[r2SCAN meta-GGA] Mn6Co5Ge (space group Cmmm): volume = 12.1 Å³/atom
[r2SCAN meta-GGA] wurtzite-derived magnesium germanium nitride: shear modulus = 92 GPa, Young's modulus = 232 GPa
[r2SCAN meta-GGA] AlZrAu2 (space group Pmmn, orthorhombic): energy of formation = -0.58 eV/atom
[r2SCAN meta-GGA] AlTaO4 (space group C2/m): volume = 11.8 Å³/atom; vs observed: volume = 11.73 Å³/atom (diffraction)